DFT results

tin dioxide (SnO2) in P3121
functional: SevenNet-l3i5+D3(BJ) (machine-learned potential)
remark: without LO-TO splitting
highest zone-center phonon: 719 cm-1
lab value: SnO2 (rutile, P42/mnm): highest zone-centre phonon = 777 cm⁻¹ (single crystal, B2g mode)

Y2CdS4 thiospinel, +1.5% biaxial strain in the (001) plane
functional: GGA-PBEsol
remark: without LO-TO splitting
highest zone-center phonon: 326 cm-1

MoReS4, sheet, +0.5% uniaxial strain along a shortest lattice vector
functional: GGA-PBEsol
remark: without LO-TO splitting
highest zone-center phonon: 413 cm-1

SrMgTe2 in P4/mmm
functional: AM05
remark: without LO-TO splitting
highest zone-center phonon: 164 cm-1

BiCuSeO in P4/nmm, at 4 GPa
functional: GGA-PBE
remark: without LO-TO splitting
highest zone-center phonon: 419 cm-1

HfZr2NbSi4 in Pmm2
functional: PET-OMat-S (machine-learned potential)
remark: without LO-TO splitting
highest zone-center phonon: 373 cm-1

CeB6 in Pm-3m
functional: SevenNet-l3i5 (machine-learned potential)
remark: without LO-TO splitting
highest zone-center phonon: 1365 cm-1
lab value: highest zone-centre phonon = 1271 cm⁻¹ (single crystal, 300 K, Raman scattering)

willemite-II silicon nitride, -1% biaxial strain in the (111) plane
functional: GGA-PBE
remark: without LO-TO splitting
highest zone-center phonon: 927 cm-1
lab value: unstrained Si3N4 (P63/m): highest zone-centre phonon = 1047 cm⁻¹ (Raman)

CaMgGe in F-43m
functional: SevenNet-0 (machine-learned potential)
remark: without LO-TO splitting
highest zone-center phonon: 209 cm-1

InGaAlAs3 in Pmm2
functional: PET-OMat-S (machine-learned potential)
remark: without LO-TO splitting
highest zone-center phonon: 361 cm-1

TaMoN2 in P-3m1
functional: GGA-PBE
remark: without LO-TO splitting
highest zone-center phonon: 566 cm-1

ordered HgS0.8Te0.2 in I-4m2
functional: DFT-LDA
remark: without LO-TO splitting
highest zone-center phonon: 267 cm-1